First-principles data

ZnHfN2 (space group No. 141) by PET-OMat-S (machine-learned potential) (remark: without LO-TO splitting) → maximum zone-center phonon frequency (no LO-TO splitting) 563 cm-1
HfIn2 (space group No. 123) by DFT-PBEsol (remark: without LO-TO splitting) → maximum zone-center phonon frequency (no LO-TO splitting) 159 cm-1
Ti6PdCd (space group No. 200) by PET-MAD-S 1.6 (machine-learned potential) (remark: without LO-TO splitting) → maximum zone-center phonon frequency (no LO-TO splitting) 273 cm-1
TiAs2O6F2 (space group No. 147) by r2SCAN+D3(BJ) (remark: without LO-TO splitting) → maximum zone-center phonon frequency (no LO-TO splitting) 965 cm-1
tiemannite (mercury selenide) by DFT (r2SCAN) (remark: without LO-TO splitting) → maximum zone-center phonon frequency (no LO-TO splitting) 115 cm-1; vs experiment: highest zone-centre phonon 133 cm⁻¹ (90 K, Raman scattering)
WAl3 (space group No. 221) by HISS+SOC (remark: without LO-TO splitting) → maximum zone-center phonon frequency (no LO-TO splitting) 361 cm-1
ZrPtS3Te (space group No. 156), (0001) in-plane biaxial strain of +1%, no out-of-plane cell relaxation by r2SCAN+D3(BJ) (remark: without LO-TO splitting) → maximum zone-center phonon frequency (no LO-TO splitting) 321 cm-1
Ba2CuAu (space group P63/mmc), +1.5% uniaxial strain along [1-100] by DFT-PBEsol (remark: without LO-TO splitting) → maximum zone-center phonon frequency (no LO-TO splitting) 146 cm-1
GaAl4Sb5 (space group No. 119) by DFT (r2SCAN) (remark: without LO-TO splitting) → maximum zone-center phonon frequency (no LO-TO splitting) 342 cm-1
SrHgSi (space group No. 194), +2.4% [0001] uniaxial strain, lateral dimensions fixed by DFT (LDA) (remark: without LO-TO splitting) → maximum zone-center phonon frequency (no LO-TO splitting) 296 cm-1
MoAl (space group No. 123) by HSEsol (remark: without LO-TO splitting) → maximum zone-center phonon frequency (no LO-TO splitting) 355 cm-1
BaAu3Si (space group No. 221) by PET-MAD-S 1.6 (machine-learned potential) (remark: without LO-TO splitting) → maximum zone-center phonon frequency (no LO-TO splitting) 276 cm-1
IrCo4 (space group No. 87) by DFT (r2SCAN) (remark: without LO-TO splitting) → maximum zone-center phonon frequency (no LO-TO splitting) 251 cm-1
Al6PSb5 (space group No. 25) by DFT-PBEsol (remark: without LO-TO splitting) → maximum zone-center phonon frequency (no LO-TO splitting) 398 cm-1
LiZrRuBi (space group No. 216) by DFT-PBEsol (remark: without LO-TO splitting) → maximum zone-center phonon frequency (no LO-TO splitting) 366 cm-1
Ca3SiO (space group No. 74), +2% biaxial strain parallel to (001) by PET-MAD-S 1.6 (machine-learned potential) (remark: without LO-TO splitting) → maximum zone-center phonon frequency (no LO-TO splitting) 388 cm-1